Computed values

At the r²SCAN level, MgZnMo2N4 (P-3m1) (-2.4% uniaxial strain along [0001]) shows a volume of 10 Å³ per atom.

At the PBEsol level, Al3Ru2Nb (P4/mmm, no. 123) shows a volume of 14 Å³ per atom.

At the r²SCAN level, Ga4Ir3Fe (Im-3m, no. 229) shows a volume of 13 Å³ per atom.

According to PET-OMAD-S (machine-learned potential), Sn2Ge5Te7 (R-3m, no. 166) (-2% uniaxial strain along [0001]) has a volume of 27 Å³ per atom.

According to PBEsol, Ni5Pd4CoFe (Cm, no. 8) (-1.5% biaxial strain in the (001) plane) has a volume of 12 Å³ per atom.

According to r²SCAN+rVV10, Sr2TeI2 (P-3m1, no. 164) has a volume of 42 Å³ per atom.

At the r²SCAN-L level, Sc2TeSe (P4/mmm, no. 123) shows a volume of 23 Å³ per atom.

At the r²SCAN+D4 level, C8H5ClN4 (P-1, no. 2) shows a volume of 11 Å³ per atom. Measurements on it find a volume of 11.48 Å³/atom (187 K, diffraction).

According to PET-MAD-S 1.6 (machine-learned potential), In2SbAs (P-6m2, no. 187) (at 4 GPa) has a volume of 24 Å³ per atom.

According to PBEsol, NbCuO3 (P2_1/c, no. 14) has a volume of 11 Å³ per atom. In the lab, NbCuO3 (C2/m) shows a volume of 13.54 Å³/atom (diffraction).

At the rVV10 level, C12H24MnN6O2S4 (P2_1/c, no. 14) shows a volume of 10 Å³ per atom. When C12H24MnN6O2S4 (P21/c) is measured, the volume is 10.80 Å³/atom (200 K, diffraction).

At the PBEsol level, V2SnTe4 (C2/m, no. 12) shows a volume of 24 Å³ per atom.

According to r²SCAN, BaPbTi2O6 (Amm2) (at 5 GPa) has a volume of 12 Å³ per atom.

At the r²SCAN-L level, GaMn3Hf2 (R-3m, no. 166) (at 20 GPa) shows a volume of 13 Å³ per atom.

At the r²SCAN+D3(BJ) level, Ag2TeCl6 (R-3) (+0.5% biaxial strain in the (11-20) plane) shows a volume of 25 Å³ per atom.

At the HSE06 level, ScAlBr6 (Fm-3m) shows a volume of 34 Å³ per atom.

According to r²SCAN, LiSrTeF (P4/nmm, no. 129) has a volume of 22 Å³ per atom.

At the PET-OMat-S (machine-learned potential) level, AlPb2AgLa (I-4m2, no. 119) shows a volume of 27 Å³ per atom.

At the PBEsol level, Ga4La2Si4ON (P4/mmm, no. 123) shows a volume of 18 Å³ per atom.

According to MACE-MPA-0 (machine-learned potential), GaMn4C2As (P-6m2, no. 187) has a volume of 11 Å³ per atom.

According to SevenNet-l3i5 (machine-learned potential), Ni2VZrGe4 (P4mm, no. 99) has a volume of 15 Å³ per atom.

According to SevenNet-0 (machine-learned potential), In5P2Sb3 (Immm, no. 71) has a volume of 26 Å³ per atom.

At the r²SCAN level, Ga5N3As2 (C2, no. 5) shows a volume of 15 Å³ per atom.

At the r²SCAN level, Ru3Ti5 (P4/mmm, no. 123) (+0.8% biaxial strain in the (100) plane) shows a volume of 15 Å³ per atom.